Task: estimate the rVV10 result for trigonal HfVI₆ [P-31m] (remark: not the ground state; doubtful: the gap is so narrow that the bands may be inverted).
Answer: electron effective mass 0.72 m_e

Task: estimate the HSE06 result for WO3 [P-421m].
Answer: V/N 13.9 Å3/atom
Experimentally, WO3 (P21/c) has a volume of 13.24 Å³/atom (diffraction).

Q: What does r2SCAN give for orthorhombic Mg₂ZrO₄ [Pbam]?
A: The enthalpy of formation is -3.19 eV per atom.

Q: What does r2SCAN give for tetragonal Ca₂CdSe₂F₂ [P-4m2]?
A: The total (electronic + ionic) dielectric constant is 12.6.

Q: What does PBEsol give for monoclinic SiO₂ [C2] (-2.4% (010) biaxial strain)?
A: The lowest optical phonon frequency at Γ (imaginary shown as negative) is 39.49 1/cm.

Q: What does CHGNet 0.3.0 (machine-learned potential) give for Pt2Te [P63/mmc] (+4.5% uniaxial strain along [1-100]) (remark: without LO-TO splitting)?
A: The highest phonon wavenumber at q = 0 (without LO–TO splitting) is 151 1/cm.

Task: estimate the HISS result for rhombohedral Pb₃Sn₂S₄Se [R3m] (+1.6% (0001) biaxial strain).
Answer: computed smallest valence-to-conduction band gap at the same k-point 0.558 eV

Task: estimate the rVV10 result for rhombohedral SiSTe [R-3m] (+0.75% (0001) biaxial strain).
Answer: V/N 23.5 Å3/atom